Calculated properties

According to DFT-LDA, BaAu2Ge (P63/mmc) has a volume of 24.6 A^3/atom. At the PBEsol+D3(BJ) level, C6H2Cl2O4 (P2_1/c, #14) (at a pressure of 3 GPa) shows a volume of 10.2 A^3/atom. When C6H2Cl2O4 (P21/c) at ambient pressure is measured, the volume is 12.31 Å³/atom (100 K, diffraction). At the PET-OMAD-S+D3(BJ) (machine-learned potential) level, Ga5Al2As5Sb2 (R3m, #160) (ε_[0001] = +1.5%, uniaxial) shows a volume of 23.8 A^3/atom. According to SOGGA11, rock salt hafnium nitride has a volume of 11.6 A^3/atom. In experiments on it, the volume is 11.53 Å³/atom (diffraction). At the GGA-PBEsol level, Pt4MgGa5 (Cm) shows a volume of 16.4 A^3/atom. At the GGA-PBEsol level, RePd5Pb (P4/mmm) shows a volume of 16.9 A^3/atom. According to DFT-LDA, the Pt-Co-Al compound PtCo3Al4 (P4/mmm, #123) (ε_[110] = +0.75%, uniaxial) has a volume of 11.8 A^3/atom. According to PET-OMAD-S (machine-learned potential), SrLaNaSTe2 (Cmcm) has a volume of 29.9 A^3/atom. According to GGA-PBEsol, TiCoNi2Ge2 (titanium cobalt nickel germanide) (P4mm, #99) has a volume of 12.9 A^3/atom. At the SevenNet-0 (machine-learned potential) level, the Mn-Nb compound Mn2Nb5 (I4/mmm, #139) shows a volume of 16.3 A^3/atom. According to r2SCAN+D3(BJ), Mo6Al7 (R-3m) (+2% uniaxial strain along [0001]) has a volume of 14.8 A^3/atom. At the r2SCAN-L level, alpha-Al4SiC4 shows a volume of 11.1 A^3/atom. As measured, it has a volume of 11.20 Å³/atom (298 K, diffraction). At the TPSSh level, LiAg2TlSe2 (lithium silver thallium selenide) (P-3m1, #164) shows a volume of 22.8 A^3/atom. According to MACE-MPA-0 (machine-learned potential), the Er-Zr-Co compound ErZrCo2 (P4/mmm, #123) has a volume of 17.2 A^3/atom. At the HSE level, the Ni-Bi-In compound Ni5BiIn9 (P31m, #157) shows a volume of 19.9 A^3/atom. At the WC level, high-pressure delta-vanadium(V) oxide shows a volume of 10.1 A^3/atom. As measured, V2O5 (Pmmn) has a volume of 12.65 Å³/atom (diffraction). At the rigid-ion Morse (force field) level, BaSnO3 (barium stannate) (R-3, #148) shows a volume of 16.2 A^3/atom. When BaSnO3 (Pm-3m) is measured, the volume is 13.87 Å³/atom (diffraction). At the HSE level, the Na-Ba-Cd-Bi compound NaBaCdBi (P4/nmm, #129) shows a volume of 34.4 A^3/atom. At the r2SCAN+D3(BJ) level, C18H22Al2O4Se2 (P-1, #2) (at a pressure of 2 GPa) shows a volume of 9.4 A^3/atom. As measured, C18H22Al2O4Se2 (P-1) at ambient pressure has a volume of 11.39 Å³/atom (163 K, diffraction). According to GGA-PBEsol, the Li-Cd-In compound Li2CdIn (Fm-3m, #225) has a volume of 17.8 A^3/atom. At the GGA-PBEsol level, ScZr2Rh4Zn (R-3m) shows a volume of 16.0 A^3/atom. At the EAM (force field) level, face-centered cubic ruthenium ((111) in-plane biaxial strain of -0.5%) shows a volume of 14.2 A^3/atom. In experiments on unstrained Ru (P63/mmc), the volume is 13.55 Å³/atom (diffraction). At the r²SCAN level, CsTaN2O8 (C2/m, #12) shows a volume of 14.1 A^3/atom. According to rVV10, C16H12N8Se2 (P-1, #2) has a volume of 10.5 A^3/atom.